r2SCAN meta-GGA predicts that Cs3MoO5 [I4/mmm] has a volume of 26 Å³ per atom. rev-vdW-DF2 predicts that Bi6Zr5Se16 [C2/m] has a volume of 26 Å³ per atom. r2SCAN+rVV10 predicts that 3R-NbSe2 [R3m] has a volume of 22 Å³ per atom. As measured, it has a volume of 21.62 Å³/atom (diffraction). r2SCAN meta-GGA gives ordered Na0.125Li1.875O [F-43m] a volume of 8 Å³ per atom. r2SCAN meta-GGA predicts that Zr11N16 [P-4] has a volume of 12 Å³ per atom. r2SCAN meta-GGA gives Ac6TaO12 [R-3] a volume of 18 Å³ per atom. r2SCAN meta-GGA predicts that Hf5BN3 [P3m1] has a volume of 13 Å³ per atom. r2SCAN meta-GGA gives Zr3C2O2 [R-3m] a volume of 12 Å³ per atom. r2SCAN meta-GGA gives CrPt4Ga2 [P2/m] a volume of 15 Å³ per atom. r2SCAN+rVV10 predicts that Te2S3O13 [C2] has a volume of 14 Å³ per atom. r2SCAN+rVV10 gives cadmium thioaluminate [R3m] a volume of 19 Å³ per atom. When CdAl2S4 (I-4) is measured, the volume is 22.82 Å³/atom (diffraction). r2SCAN+rVV10 predicts that Hf2ZrO5Se [P21/c] has a volume of 13 Å³ per atom.